Lattice constant c: theory against experiment

UPTe (I4/mmm): calculated: DFT (PBEsol) 16.5 Å | experiment: 17.026 Å (diffraction)
α-MoB: calculated: DFT-LDA 16.82 Å; DFT (PBEsol) 16.9 Å; DFT (PBE) 17 Å | experiment: 16.95 Å (tetragonal)
hexagonal ZrP (P63/mmc): calculated: r2SCAN meta-GGA 12.56 Å; DFT (PBEsol) 12.48 Å | experiment: 12.53 Å (β, γ'-MoC type); 12.52 Å (β, hexagonal TiP type, X-ray powder diffraction); 12.554 Å (β, TiAs type, 298 K)
SrCu2Si2 (I4/mmm): calculated: DFT (PBEsol) 9.831 Å; r2SCAN meta-GGA 9.915 Å | experiment: 10 Å (ThCr2Si2 type)